crystal  space group  case  theory  remark  result  measured
Y<sub>3</sub>Ir<sub>2</sub>AgIn<sub>3</sub>  P-62m  at 2 GPa  PBEsol  -  volume per atom 20.7 Å^3/atom  -
Li<sub>2</sub>InGaSe<sub>2</sub>Te<sub>2</sub>  C2  -  PET-OMAD-S+D3(BJ) (machine-learned potential)  -  volume per atom 26.0 Å^3/atom  -
SrCaZr<sub>2</sub>O<sub>6</sub>  I-42m  -  r2SCAN  -  m<sub>h</sub>* (harmonic average over directions) 1.068 m₀  -
Rb3CrSe4  I-43m  -  r2SCAN  doubtful: it includes the strain energy of another functional's geometry  formation energy -1.00 eV per atom  -
hexagonal Ta<sub>2</sub>N  P-31m  -1.5% biaxial strain in the (0001) plane  HSE06  -  density of states within about 0.2 eV of the Fermi energy 0.265 states/eV per atom; average in-plane stress (σ<sub>xx</sub> + σ<sub>yy</sub>)/2 (tensile > 0) -7.892 GPa  -
PbGeTeO<sub>6</sub>  P-6c2  -  SevenNet-l3i5 (machine-learned potential)  -  min. optical phonon freq. at Γ (imag. as negative) 52.38 cm^-1  -
V<sub>2</sub>PdHgS<sub>4</sub>  P312  -  PBEsol  -  volume per atom 16.3 Å^3/atom  -
wurtzite InSb  P6<sub>3</sub>mc  -  PBEsol  -  volume per atom 34.5 Å^3/atom  InSb (F-43m): volume 33.98 Å³/atom (diffraction)
CrRu<sub>3</sub>  Pm-3m  -  PET-OMat-S (machine-learned potential)  -  formation energy 0.11 eV per atom  -
Sc<sub>2</sub>Bi<sub>2</sub>Sb<sub>2</sub>Te<sub>9</sub>  Cm  at 1 GPa  rev-vdW-DF2  -  effective mass of electrons 0.89 m₀  -
NiZrO3  R-3  -  TM  -  largest atomic spin magnetic moment 1.627 μ_B  -
hexagonal Y<sub>2</sub>O<sub>3</sub>  P-3m1  -  PET-OMat-S+D3(BJ) (machine-learned potential)  -  volume per atom 13.5 Å^3/atom  Y2O3 (Ia-3): volume 14.90 Å³/atom (295 K, diffraction)